Calculated properties

wolframite-type NiMoO₄
functional: BEEF-vdW
remark: not the ground state
largest spin moment on one atom: 1.489 μB
lab value: NiMoO4 (C2/m): ordered moment 1.62 μB (for Ni, 1.5 K, neutron powder diffraction)

P1 Pd1 Sr1 (P6₃/mmc)
functional: PET-MAD-S 1.6 (machine-learned potential)
shear modulus (Hill average): 33.64 GPa
Young's modulus (Hill average): 87.91 GPa
elastic constant C11: 142.6 GPa
elastic constant C12: 79.03 GPa
elastic constant C13: 41.28 GPa
elastic constant C33: 99.38 GPa

Ca1 Hf2 Ir2 (I4/mmm), Zr incorporated on the Hf sublattice (Zr_{Hf}), substituted fraction x = 1/10
functional: r2SCAN
density of states within about 0.4 eV of the Fermi level: 0.585 states/eV per atom

Bi1 Li1 Sr1 (P4/nmm)
functional: r2SCAN
volume: 29.4 Å³ per atom

Ag2HPO4 (P3112), Pt substituting for Ag (5-fold site), 1 in 6
functional: r2SCAN+rVV10
net spin moment of the cell: 1 μB
largest spin moment on one atom: 0.262 μB

Ga8P5As3 (P1), Ge substituting for As (site 3 of 3), 1 in 6
functional: r2SCAN
calculated widest gap near the Fermi level: 1.192 eV
calculated gap between filled and empty levels: 0.000 eV

Hf2 S8 Sn1 Ti1 (C2/m)
functional: MACE-MPA-0+D3(BJ) (machine-learned potential)
bulk modulus: 46 GPa

C1 N1 (Pnnm)
functional: HSE06
lattice constant a: 3.916 Å
lattice constant b: 5.262 Å
lattice constant c: 2.360 Å
density: 3.554 g/cm³
mean distance to the nearest neighbour: 1.424 Å
mean distance from C to its 4 nearest neighbours: 1.475 Å
lab value: a = 3.935 Å (single crystal, synchrotron single-crystal XRD, on the paper's own axes)

ZrNi2Si, (10-10) film, about 10 Å thick (on the ordered crystal's own axes), with Pt for the outermost Ni
functional: optB88-vdW
work function: 4.30 eV

Cd2 Mg1 Te3 (Cc), Pb incorporated on the Cd sublattice (Pb_{Cd}) (site 2 of 2), substituted fraction x = 1/12
functional: MACE-MPA-0 (machine-learned potential)
substitution energy: 0.80 eV

Al1 Cu1 Pd2 (I4/mmm), (100) slab, film thickness 12.0 Å
functional: rev-vdW-DF2
remark: doubtful
density of states within about 0.2 eV of the Fermi level: 0.329 states/eV per atom

As3 Ga4 P1 (Pm), neutral As-on-P antisite (As_{P}) (site 2 of 2), vs. pure elements, 32 atoms/cell
functional: PET-OMAD-S (machine-learned potential)
defect formation energy: 0.16 eV

Ca3YZr2N6 (C2/m), (010) surface, 5.0 Å film
functional: PBEsol
surface energy: 2.42 J/m²

K1 La2 O6 Ta1 (R3), W incorporated on the Ta sublattice (W_{Ta}), substituted fraction x = 1/4
functional: optB86b-vdW
remark: doubtful: it includes the strain energy of another functional's geometry
substitution energy: 3.59 eV

C3 Ge3 Si4 (Cm), neutral Si vacancy (V_{Si}) (next to 3 Ge and 1 Si), vs. pure elements, 30 atoms/cell
functional: r2SCAN
defect formation energy: 0.99 eV

Br1 Cl5 Hg1 In1 Tl1 (P1)
functional: r2SCAN
hole mass (harmonic mean over directions): 0.955 m_e
shear modulus (Hill average): 4.83 GPa
Young's modulus (Hill average): 13.26 GPa
energy of mixing from TlHgInCl6 and TlHgInBr6 in the P312 structure: -1.559 meV/atom
Poisson's ratio (Hill average): 0.372
longitudinal speed of sound in a polycrystal: 2.279 km/s